DFT results

CuMn2F9 (space group No. 164) was studied in r2SCAN+U, where its shear modulus of elasticity equals 46.1 GPa, its tensile modulus equals 121 GPa, its negative ratio of transverse to axial strain equals 0.32, its density equals 3.50 g cm⁻³, its K equals 110 GPa and its universal anisotropy equals 2.2.

Ba2ZnGeO (space group P21/m) was studied in r2SCAN+rVV10, where its shear modulus of elasticity equals 26.9 GPa, its tensile modulus equals 68.1 GPa, its negative ratio of transverse to axial strain equals 0.26, its density equals 5.52 g cm⁻³, its K equals 47.2 GPa and its universal anisotropy equals 0.39.

Within r2SCAN, Y2Pt4GaAl3 (space group P-4m2) is found to have a shear modulus of elasticity of 29.8 GPa, a tensile modulus of 83.4 GPa, a negative ratio of transverse to axial strain of 0.40, a density of 10.1 g cm⁻³, a K of 142 GPa and a universal anisotropy of 3.2.

Within r2SCAN, CeIrAl4Si2 (space group P4/mmm) is found to have a shear modulus of elasticity of 62.4 GPa, a tensile modulus of 157 GPa, a negative ratio of transverse to axial strain of 0.26, a density of 5.73 g cm⁻³, a K of 108 GPa and a universal anisotropy of 0.32.

La2ZnAl (space group No. 25) was studied in r2SCAN, where its shear modulus of elasticity equals 22.1 GPa, its tensile modulus equals 56.4 GPa, its negative ratio of transverse to axial strain equals 0.28, its density equals 5.88 g cm⁻³, its K equals 41.4 GPa and its universal anisotropy equals 1.9.

PtCu4Au3 (space group I4/mmm) was studied in r2SCAN, where its shear modulus of elasticity equals 51.0 GPa, its tensile modulus equals 139 GPa, its negative ratio of transverse to axial strain equals 0.36, its density equals 15.2 g cm⁻³, its K equals 171 GPa and its universal anisotropy equals 1.0.

WPt12In3 (space group No. 123) was studied in r2SCAN, where its shear modulus of elasticity equals 79.2 GPa, its tensile modulus equals 213 GPa, its negative ratio of transverse to axial strain equals 0.35, its density equals 18.6 g cm⁻³, its K equals 230 GPa and its universal anisotropy equals 0.24.

Within r2SCAN, pyrochlore Sc2Si2O7 (space group Fd-3m) is found to have a shear modulus of elasticity of 165 GPa, a tensile modulus of 410 GPa, a negative ratio of transverse to axial strain of 0.24, a density of 4.28 g cm⁻³, a K of 267 GPa and a universal anisotropy of 0.13. As measured, Sc2Si2O7 (Fd-3m) has a density of 4.28 g/cm³ (pyrochlore). As measured, Sc2Si2O7 (beta (type C), C2/m) has a Young's modulus of 229 GPa (ceramic, 300 K, nanoindentation).